Calculated properties

YZrBi (space group I4/mmm) by r²SCAN → E_form -0.7 eV atom⁻¹
AuAsTe (space group P2_12_12_1) by r2SCAN+D4 → net magnetic moment μ 0.0 μB per atom
CrTcSbO6 (space group P-42_1m) by r2SCAN+U → V/N 11 A^3/atom
BaNb2O6 (space group Pbam) by HSE → computed direct band gap 4.63 eV [experiment: BaNb2O6 (C2221): band gap = 3.84 eV (powder, diffuse reflectance)]
Y2ZrO4Te (space group P4/mmm) by r²SCAN → V/N 16 A^3/atom
Ba2AuBi6 (space group Fm-3m) by r2SCAN+rVV10 → shear elastic modulus 7 GPa, E 20 GPa
AuPS4 (space group P4_2/mcm) by r²SCAN → computed band gap 1.3 eV
SrMgMn2O6 (space group Pmn2_1) by r2SCAN+U → E_form -2.3 eV atom⁻¹
SrPb (space group P4/mmm) by GGA-PBE → volumetric mass density 7.08 g/cc, signed distance to the hull of all other phases (positive above) 29 meV atom⁻¹, cohesive energy of the solid 2.80 eV atom⁻¹, total density of states (TDOS) at E_F 0.41 per eV per atom
BiAuOI2 (space group Cmme) by HSE → computed band gap 0.5 eV
BaFeTeO6 (space group C2/c) by r2SCAN+U → volumetric mass density 5.15 g/cc, signed distance to the hull of all other phases (positive above) 14 meV atom⁻¹
anti-Ruddlesden-Popper Ca4P2O by r2SCAN+rVV10 → net magnetic moment μ 0.0 μB per atom
Mg4InSbTe4 (space group R3m) by r²SCAN → V/N 34 A^3/atom
cobalt orthosilicate (space group Imma) by r2SCAN+U → V/N 10 A^3/atom [experiment: volume = 9.87 Å³/atom (diffraction)]
sodium manganese dioxide (space group Cm) by r2SCAN+U → shear elastic modulus 50.4 GPa, E 130 GPa
Eu2BrClF2 (space group Pmma) by r²SCAN (remark: the magnetic order is undecided) → net magnetic moment μ 2.3 μB per atom